1. AlRh6Si4 (space group P-6m2): DFT (PBEsol) density of electronic states g(E) within roughly 0.4 eV on either side of the Fermi level 0.392 states/eV per atom, G_Hill 75.31 GPa, VRH Young's modulus 203.2 GPa, single-crystal elastic constant C11 325.2 GPa, single-crystal elastic constant C12 160.9 GPa, single-crystal elastic constant C13 194.8 GPa
2. Ga4Sb3P (space group P-43m), -3% [111] uniaxial strain: LAK volume 27.4 Å^3/atom
3. Nb5Mo3 (space group P4/mmm), biaxially strained by +2% in the (100) plane: WC density of electronic states g(E) within roughly 0.2 eV on either side of the Fermi level 0.836 states/eV per atom
4. α-bismuth selenide, -1.5% [0001] uniaxial strain: HSEsol calculated VBM–CBM gap 0.64 eV; vs experiment: unstrained Bi2Se3 (tetradymite, R-3m): band gap 0.27 eV (298 K)
5. Zr2SSe2Te (space group Pm), +2.4% [001] uniaxial strain: HSE12 calculated Eg (direct) 0.787 eV
6. In3GaAlN5 (space group Cm): hybrid DFT (HSE06) ΔEf -0.31 eV atom⁻¹
7. TiCo3Zn2 (space group P4/mmm): hybrid DFT (HSE06) frequency of the lowest Γ-point optical mode (negative values denote imaginary frequencies) 141.1 cm-1
8. HfSi2C3 (space group Pmm2): PET-MAD-S 1.6 (machine-learned potential) (remark: without LO-TO splitting) top zone-centre optical mode 853 cm-1
9. AuInPd (space group R-3m): MACE-MPA-0 (machine-learned potential) ΔEf -0.21 eV atom⁻¹
10. HfMoCN (space group P31m): PET-OMAD-S (machine-learned potential) frequency of the lowest Γ-point optical mode (negative values denote imaginary frequencies) 137.4 cm-1
11. ScNi4Al (space group Cmmm): DFT (r2SCAN) density of electronic states g(E) within roughly 0.4 eV on either side of the Fermi level 0.637 states/eV per atom
12. Sc2O2Se (space group P-3m1): DFT (LDA) ΔEf -3.25 eV atom⁻¹
13. Ag2CdSnS2Se2 (space group C2): PET-OMat-S (machine-learned potential) G_Hill 14.73 GPa, VRH Young's modulus 39.96 GPa, Poisson's ratio νH in the Hill approximation 0.357, longitudinal sound velocity vl (polycrystalline) 3.582 km/s, S-wave velocity of the polycrystalline material 1.691 km/s, Debye temperature from elastic wave velocities 188.9 K
14. rock-salt yttrium nitride (space group Fm-3m): DFT (PBEsol) volume 14.3 Å^3/atom; vs experiment: volume 14.50 Å³/atom (diffraction)
15. Ni2Zn2Ge (space group P-3m1): DFT (r2SCAN) (remark: doubtful: the average over energy may be far from the value at the Fermi level itself, and can even change the other way) density of electronic states g(E) within roughly 0.2 eV on either side of the Fermi level 0.419 states/eV per atom
16. MgLaNi2P2 (space group P-3m1): PET-OMat-S (machine-learned potential) volume 16.1 Å^3/atom
17. Al5As4Sb (space group I-4), under uniaxial strain of +1.6% in the [001] direction, other dimensions fixed: DFT (r2SCAN) mean NN distance 2.493 Å, minimum distance from As to its nearest neighbors 2.473 Å, maximum first-shell As–neighbour separation r_max 2.488 Å
18. SrCu2SiAs (space group I4mm): PET-OMAD-S (machine-learned potential) ΔEf -0.50 eV atom⁻¹
19. Ga3Al3Sb5As (space group P3m1): DFT (PBEsol) ΔEf -0.13 eV atom⁻¹
20. PtGeSi (space group F-43m): MACE-MPA-0 (machine-learned potential) frequency of the lowest Γ-point optical mode (negative values denote imaginary frequencies) 70.99 cm-1
21. hcp gallium: DFT (PBEsol) basal-plane ρλ 5.202 10⁻¹⁶ Ω m², ρ × λ parallel to the c axis 5.136 10⁻¹⁶ Ω m²
22. Ca3SbBr3 (space group Pm-3m): WC electron band mass 0.37 m_0
23. Sc2CuZn3 (space group R-3m): PET-OMat-S (machine-learned potential) single-crystal elastic constant C44 42.13 GPa, Poisson's ratio νH in the Hill approximation 0.284, longitudinal sound velocity vl (polycrystalline) 4.906 km/s, S-wave velocity of the polycrystalline material 2.693 km/s, Debye temperature from elastic wave velocities 350.5 K
24. Ni3PdAg (space group C2/c): EAM (force field) frequency of the lowest Γ-point optical mode (negative values denote imaginary frequencies) 52.77 cm-1
25. KAlTe2 (space group I-42d): DFT (LDA) ΔEf -0.74 eV atom⁻¹
26. Rb2SeF6 (space group Fm-3m): hybrid DFT (HSE06) volume 18.9 Å^3/atom
27. RbLiH2I4 (space group I222): DFT (r2SCAN) electron band mass 1.14 m_0
28. normal spinel magnesium aluminate, -1.2% [111] uniaxial strain: r2SCAN+D3(BJ) total (electronic + ionic) dielectric constant 7.7; vs experiment: unstrained MgAl2O4 (spinel, Fd-3m): static permittivity 8 (single crystal, at 1 MHz)
29. CaPtSiGe2 (space group I4mm), biaxially strained by +2.4% in the (110) plane: DFT (LDA) frequency of the lowest Γ-point optical mode (negative values denote imaginary frequencies) 93.23 cm-1
30. Y2HfAs3 (space group P-3m1): hybrid DFT (HSE06) frequency of the lowest Γ-point optical mode (negative values denote imaginary frequencies) 88.10 cm-1
31. SbNbO4 (space group Cmc21), +1.6% biaxial strain in the (001) plane, other dimensions held: hybrid DFT (HSE06) calculated VBM–CBM gap 3.35 eV; vs experiment: unstrained SbNbO4 (Pna21): band gap 3.1 eV (powder)
32. EuMn2P2 (space group P-3m1): DFT (PBEsol) frequency of the lowest Γ-point optical mode (negative values denote imaginary frequencies) 140.7 cm-1